{"formula": "hexagonal lithium metaaluminate", "sg": "#194", "xc": "GGA-PBE", "theoretical density [g/cm3]": 2.734, "average nearest-neighbor distance [Å]": 1.806, "cell length a [Å]": 2.899, "c lattice constant [Å]": 11.00, "average of the 2 shortest interatomic distances from the Li site [Å]": 1.760, "expt.": "LiAlO2 (phase not stated): density 2.55 g/cm³"}
{"formula": "TiMoN2", "sg": "P3m1", "xc": "GGA-PBEsol", "theoretical density [g/cm3]": 6.116, "average nearest-neighbor distance [Å]": 1.933, "cell length a [Å]": 3.057, "c lattice constant [Å]": 5.765, "average of the 4 shortest interatomic distances from the Mo site [Å]": 2.050}
{"formula": "RbTa2O5", "sg": "Cmmm", "xc": "r²SCAN", "theoretical density [g/cm3]": 8.600, "average nearest-neighbor distance [Å]": 2.109, "cell length a [Å]": 4.141, "lattice parameter b [Å]": 12.50, "c lattice constant [Å]": 3.934, "average of the 5 shortest interatomic distances from the Ta site [Å]": 2.016}
{"formula": "orthorhombic Bi2AlFeO6", "sg": "#38", "xc": "GGA-PBE", "theoretical density [g/cm3]": 6.848, "average nearest-neighbor distance [Å]": 1.899, "cell length a [Å]": 7.042, "lattice parameter b [Å]": 5.990, "c lattice constant [Å]": 6.862, "average of the 6 shortest interatomic distances from the Al site [Å]": 2.171}
{"formula": "cubic LiRhAl2", "sg": "#225", "xc": "r²SCAN", "theoretical density [g/cm3]": 5.055, "average nearest-neighbor distance [Å]": 2.595, "cell length a [Å]": 5.993, "average of the 8 shortest interatomic distances from the Al site [Å]": 2.595, "expt.": "a = 5.977 Å (diffraction)"}
{"formula": "trigonal CuAl2SnO6", "sg": "#164", "xc": "PBE+D3(BJ)", "theoretical density [g/cm3]": 4.990, "average nearest-neighbor distance [Å]": 1.909, "cell length a [Å]": 3.127, "c lattice constant [Å]": 13.06, "average of the 6 shortest interatomic distances from the Cu site [Å]": 2.090}
{"formula": "monoclinic Ti3Mo3Si5", "sg": "#8", "case": "under 6 GPa", "xc": "GGA-PBEsol", "theoretical density [g/cm3]": 5.838, "average nearest-neighbor distance [Å]": 2.398, "shortest Mo–neighbor distance in the first coordination shell [Å]": 2.312, "longest Mo–neighbour distance in the first coordination sphere [Å]": 2.758, "(V − V0)/V0 [%]": -11.80}
{"formula": "Ti", "sg": "Fm-3m", "case": "+0.8% uniaxial strain along [110]", "xc": "GGA-PBEsol", "theoretical density [g/cm3]": 4.759, "average nearest-neighbor distance [Å]": 2.865, "shortest Ti–neighbor distance in the first coordination shell [Å]": 2.865, "longest Ti–neighbour distance in the first coordination sphere [Å]": 2.890, "average lateral strain [%]": -0.273, "expt.": "unstrained Ti (hex, P63/mmc): density 4.51 g/cm³"}
{"formula": "monoclinic Bi2Sb2P3Br3", "sg": "#8", "xc": "GGA-PBEsol", "theoretical density [g/cm3]": 5.702, "average nearest-neighbor distance [Å]": 2.596, "cell length a [Å]": 21.12, "lattice parameter b [Å]": 3.803, "c lattice constant [Å]": 7.274, "cell angle beta (conventional cell) [°]": 97.70}
{"formula": "Ti2ZrSi2", "sg": "I4/mmm", "xc": "GGA-PBEsol", "theoretical density [g/cm3]": 4.956, "average nearest-neighbor distance [Å]": 2.521, "cell length a [Å]": 3.760, "c lattice constant [Å]": 11.52, "average of the 4 shortest interatomic distances from the Ti site [Å]": 2.556}
{"formula": "monoclinic CoPdGe2", "sg": "#4", "xc": "GGA-PBEsol", "theoretical density [g/cm3]": 9.348, "average nearest-neighbor distance [Å]": 2.391, "cell length a [Å]": 4.763, "lattice parameter b [Å]": 4.735, "c lattice constant [Å]": 4.893, "cell angle beta (conventional cell) [°]": 90.17}
{"formula": "tetragonal Bi2TiAlO6", "sg": "#123", "xc": "r²SCAN", "theoretical density [g/cm3]": 8.527, "average nearest-neighbor distance [Å]": 2.071, "cell length a [Å]": 5.432, "c lattice constant [Å]": 3.885, "average of the 6 shortest interatomic distances from the Ti site [Å]": 1.948}
{"formula": "CdInGaS4", "sg": "P222", "xc": "r²SCAN", "theoretical density [g/cm3]": 4.138, "average nearest-neighbor distance [Å]": 2.356, "cell length a [Å]": 5.192, "lattice parameter b [Å]": 5.607, "c lattice constant [Å]": 5.861, "average of the 3 shortest interatomic distances from the S site [Å]": 2.439, "expt.": "CdInGaS4 (hexagonal): density 4.23 g/cm³"}
{"formula": "tetragonal Cu2InAlTe4", "sg": "#82", "xc": "GGA-PBEsol", "theoretical density [g/cm3]": 5.703, "average nearest-neighbor distance [Å]": 2.600, "cell length a [Å]": 6.101, "c lattice constant [Å]": 12.19, "average of the 4 shortest interatomic distances from the Te site [Å]": 2.645}
{"formula": "trigonal ZrSi5C6", "sg": "#156", "xc": "GGA-PBEsol", "theoretical density [g/cm3]": 3.735, "average nearest-neighbor distance [Å]": 1.911, "cell length a [Å]": 3.150, "c lattice constant [Å]": 15.71, "average of the 4 shortest interatomic distances from the Zr site [Å]": 2.114}
{"formula": "trigonal NaMgGa2Ge2", "sg": "#156", "xc": "GGA-PBEsol", "theoretical density [g/cm3]": 4.756, "average nearest-neighbor distance [Å]": 2.733, "cell length a [Å]": 4.449, "c lattice constant [Å]": 6.761, "average of the 14 shortest interatomic distances from the Na site [Å]": 3.147}
{"formula": "rhombohedral ordered In0.5Al1.5O3", "sg": "#146", "xc": "GGA-PBE", "theoretical density [g/cm3]": 4.976, "average nearest-neighbor distance [Å]": 1.912, "cell length a [Å]": 5.005, "c lattice constant [Å]": 13.46, "average of the 6 shortest interatomic distances from the In site [Å]": 2.194}
{"formula": "B2 AlRu", "sg": "#221", "xc": "GGA-PBEsol", "theoretical density [g/cm3]": 8.034, "average nearest-neighbor distance [Å]": 2.581, "cell length a [Å]": 2.980, "average of the 8 shortest interatomic distances from the Al site [Å]": 2.581, "expt.": "density 7.95 g/cm³ (B2), a = 2.992 Å (diffraction)"}
{"formula": "Cu2ScPd", "sg": "P4/mmm", "xc": "GGA-PBEsol", "theoretical density [g/cm3]": 8.026, "average nearest-neighbor distance [Å]": 2.720, "cell length a [Å]": 3.847, "c lattice constant [Å]": 3.893, "average of the 14 shortest interatomic distances from the Sc site [Å]": 2.891}
{"formula": "PbMn2GeO6", "sg": "P4mm", "xc": "rev-vdW-DF2", "theoretical density [g/cm3]": 6.821, "average nearest-neighbor distance [Å]": 1.930, "cell length a [Å]": 3.722, "c lattice constant [Å]": 8.534, "average distance from the Mn site to its first coordination shell [Å]": 1.738}
{"formula": "trigonal Cd3ZnS3Se", "sg": "#156", "xc": "GGA-PBE", "theoretical density [g/cm3]": 4.706, "average nearest-neighbor distance [Å]": 2.505, "cell length a [Å]": 4.159, "c lattice constant [Å]": 13.61, "average of the 4 shortest interatomic distances from the Zn site [Å]": 2.485}
{"formula": "hexagonal La2NiP2Se", "sg": "#187", "xc": "GGA-PBEsol", "theoretical density [g/cm3]": 4.476, "average nearest-neighbor distance [Å]": 2.519, "cell length a [Å]": 4.425, "c lattice constant [Å]": 10.44, "average of the 2 shortest interatomic distances from the Ni site [Å]": 2.094}
{"formula": "trigonal Re2SSeTe2", "sg": "#156", "xc": "PBE+D3(BJ)", "theoretical density [g/cm3]": 9.989, "average nearest-neighbor distance [Å]": 2.542, "cell length a [Å]": 3.272, "c lattice constant [Å]": 13.25, "average of the 6 shortest interatomic distances from the Re site [Å]": 2.599}
{"formula": "hexagonal AuZn", "sg": "#194", "xc": "GGA-PBEsol", "theoretical density [g/cm3]": 12.05, "average nearest-neighbor distance [Å]": 2.643, "cell length a [Å]": 3.942, "c lattice constant [Å]": 5.375, "average of the 6 shortest interatomic distances from the Zn site [Å]": 2.643}
{"formula": "tetragonal Ta2RuFe", "sg": "#123", "xc": "GGA-PBEsol", "theoretical density [g/cm3]": 14.57, "average nearest-neighbor distance [Å]": 2.658, "cell length a [Å]": 3.070, "c lattice constant [Å]": 6.275, "average of the 14 shortest interatomic distances from the Ta site [Å]": 2.856}
{"formula": "orthorhombic sodium bismuth sulfide", "sg": "#65", "xc": "GGA-PBE", "theoretical density [g/cm3]": 5.055, "average nearest-neighbor distance [Å]": 2.834, "cell length a [Å]": 8.207, "lattice parameter b [Å]": 11.48, "c lattice constant [Å]": 8.255}
{"formula": "hexagonal zinc(II) sulfide", "sg": "#194", "xc": "GGA-PBEsol", "theoretical density [g/cm3]": 3.556, "average nearest-neighbor distance [Å]": 2.237, "cell length a [Å]": 3.849, "c lattice constant [Å]": 21.28, "average distance from the Zn site to its first coordination shell [Å]": 2.358, "expt.": "ZnS (phase not stated): density 4 g/cm³ (pigment)"}
{"formula": "cubic Y4PSe3", "sg": "#221", "xc": "GGA-PBE", "theoretical density [g/cm3]": 5.479, "average nearest-neighbor distance [Å]": 2.869, "cell length a [Å]": 5.738, "average of the 6 shortest interatomic distances from the Se site [Å]": 2.869}
{"formula": "NbSiC2", "sg": "P63mc", "xc": "r²SCAN", "theoretical density [g/cm3]": 4.901, "average nearest-neighbor distance [Å]": 1.964, "cell length a [Å]": 3.226, "c lattice constant [Å]": 21.80, "average of the 4 shortest interatomic distances from the Nb site [Å]": 2.072}
{"formula": "tetragonal YGa2AlN4", "sg": "#119", "xc": "GGA-PBEsol", "theoretical density [g/cm3]": 6.026, "average nearest-neighbor distance [Å]": 2.026, "cell length a [Å]": 4.536, "c lattice constant [Å]": 8.342, "average of the 6 shortest interatomic distances from the Ga site [Å]": 2.195}
{"formula": "tetragonal InAgO", "sg": "#123", "xc": "GGA-PBE", "theoretical density [g/cm3]": 7.300, "average nearest-neighbor distance [Å]": 2.305, "cell length a [Å]": 3.495, "c lattice constant [Å]": 4.445, "average of the 4 shortest interatomic distances from the Ag site [Å]": 2.471}
{"formula": "rhombohedral ScNbPSe2", "sg": "#160", "xc": "PBE+D3(BJ)", "theoretical density [g/cm3]": 5.486, "average nearest-neighbor distance [Å]": 2.572, "cell length a [Å]": 3.568, "c lattice constant [Å]": 26.92, "average of the 3 shortest interatomic distances from the Se site [Å]": 2.615}